First-principles data

Formula  Symmetry  System  experiment  Theory  Remark  Result
disilicon dinitride oxide (Si2N2O)  Cmc21  under 8 GPa pressure  Si2N2O (Cmc21) at ambient pressure: volume = 11.81 Å³/atom (diffraction)  PET-OMAD-S (machine-learned potential)  -  cell volume per atom 11 Å³/atom
rocksalt tin arsenide  -  under uniaxial strain of -1% in the [001] direction  -  DFT (PBE)  -  cell volume per atom 24 Å³/atom
GaAlO3  R3m  +1% biaxial strain in the (0001) plane, other dimensions held  -  PET-OMat-S+D3(BJ) (machine-learned potential)  -  ΔE vs. the undeformed cell 2.807 meV per atom; average in-plane stress (tensile positive) 4.314 GPa
zincblende zinc(II) sulfide  -  +3% equibiaxial strain in (001), other strain components zero  unstrained ZnS (zincblende, F-43m): hole mass = 0.59 m_e (300 K)  r2SCAN meta-GGA  -  harmonic mean of the directional hole effective masses 0.394 mₑ; ΔE vs. the undeformed cell 17.46 meV per atom; average in-plane stress (tensile positive) 4.522 GPa
silicon (Si)  -  under 3 GPa pressure  Si (Fd-3m) at ambient pressure: electronic permittivity = 12, thermal conductivity = 146 W/(m K) (295 K, time-domain thermoreflectance), refractive index = 3.42 (mid-infrared)  DFT (PBEsol)  -  ⟨ε_∞⟩ 13.27; average κ_L at 300 K 126.4 W/m·K; average lattice thermal conductivity of the isotopically pure crystal at 300 K 133.3 W/m·K; directionally averaged long-wavelength refractive index 3.643; optical birefringence (extraordinary minus ordinary) 0.000
BNO4  I-4  -  -  DFT (PBEsol)  -  theoretical smallest direct gap 6.474 eV
CsCl-type CaPd  Pm-3m  -  -  r2SCAN meta-GGA  -  average DOS within approximately ±0.2 eV of the Fermi level 0.349 states/eV per atom; mean Fermi velocity ⟨v_F⟩ 7.127 10⁵ m/s; G_H 21.60 GPa; Young's modulus (Voigt–Reuss–Hill average) 57.93 GPa; elastic constant C11 81.51 GPa; elastic constant C12 50.29 GPa
La4PSe3  Pm-3m  -  -  PET-OMAD-S (machine-learned potential)  -  B_0 75 GPa
lithium niobite (LiNbO2)  P63/mmc  under 4 GPa pressure  LiNbO2 (P63/mmc) at ambient pressure: volume = 9.66 Å³/atom (diffraction)  PET-MAD-S 1.6 (machine-learned potential)  -  cell volume per atom 9 Å³/atom
silicon dioxide (SiO2)  I41/amd  -  SiO2 (amorphous): band gap = 8.9 eV (approximate)  GW (G0W0@PBE)  -  theoretical band gap E_g 9.1 eV
antifluorite magnesium stannide  Fm-3m  +2% equibiaxial strain in (001), other strain components zero  -  PET-OMat-S (machine-learned potential)  -  ΔE vs. the undeformed cell 5.192 meV per atom; average in-plane stress (tensile positive) 1.651 GPa
hexagonal titanium diboride  -  under 7.5 GPa pressure  -  PET-OMAD-S (machine-learned potential)  without LO-TO splitting  highest-frequency Γ mode without LO–TO splitting 921 cm-1
elpasolite Rb2NaInF6  -  same cell size and shape as Cs2NaInF6  -  DFT (PBEsol)  -  G_H 17.09 GPa; Young's modulus (Voigt–Reuss–Hill average) 42.56 GPa; elastic constant C11 52.60 GPa; elastic constant C12 15.43 GPa; elastic constant C44 16.16 GPa
Zr2RuC  P63/mmc  -  -  PET-MAD-S 1.6 (machine-learned potential)  -  ΔH_f -0.6 eV atom⁻¹
Rb3NaBr4  Pm-3m  -  -  DFT (PBEsol)  -  ΔH_f -1.8 eV atom⁻¹
TaWMo2  Fm-3m  -  -  r2SCAN meta-GGA  -  Θ_D (elastic) 381.2 K